Simulation summary

At the LDA level, CoRuSi4 (P4/mmm) shows a mean atomic volume of 13 Å3/atom.

According to PBE, Sb4SeSTe4 (Pm) has a mean atomic volume of 33 Å3/atom.

According to PET-OMAD-S (machine-learned potential), Nb4CN (P21/m) has a mean atomic volume of 14 Å3/atom.

According to PBE+U, ZrTi3O8 (Cmmm) has a mean atomic volume of 11 Å3/atom.

Experimentally, Ga2O3 (C2/m) has a volume of 10.44 Å³/atom (273 K, diffraction). According to SevenNet-0 (machine-learned potential), β-Ga2O3 (C2/m) has a mean atomic volume of 11 Å3/atom.

According to r2SCAN, CuSrZn4 (Cmmm, No. 65) has a mean atomic volume of 18 Å3/atom.

When CsSi (P-43n) is measured, the volume is 38.53 Å³/atom (293 K, diffraction). According to SevenNet-0 (machine-learned potential), CsSi (Cmcm) has a mean atomic volume of 38 Å3/atom.

When YZn (Pm-3m) is measured, the volume is 22.90 Å³/atom (diffraction). At the PET-OMat-S (machine-learned potential) level, B2 YZn (Pm-3m) shows a mean atomic volume of 23 Å3/atom.

At the SevenNet-0 (machine-learned potential) level, Zn2STe (R3m) shows a mean atomic volume of 25 Å3/atom.

According to AM05, Hf2InO7Y (C2, No. 5) has a mean atomic volume of 16 Å3/atom.

At the PBEsol level, AgAl5 (C2/m) shows a mean atomic volume of 16 Å3/atom.

According to PBE, CaZrSb2 (R-3m) has a mean atomic volume of 28 Å3/atom.

In experiments on InN (P63mc), the volume is 15.39 Å³/atom (diffraction). According to SevenNet-0 (machine-learned potential), InN (indium nitride) has a mean atomic volume of 16 Å3/atom.

At the SevenNet-l3i5 (machine-learned potential) level, Sn2SeTe (R-3m) shows a mean atomic volume of 30 Å3/atom.

As measured, SiC (F-43m) has a volume of 10.35 Å³/atom (diffraction). At the LAK level, 3C-silicon carbide (F-43m, No. 216) shows a mean atomic volume of 10 Å3/atom.

At the CHGNet 0.3.0 (machine-learned potential) level, CaGa (Cmcm, No. 63) (remark: doubtful: it relaxed to a cell whose proportions differ from the given one's by over 8%) shows a mean atomic volume of 26 Å3/atom.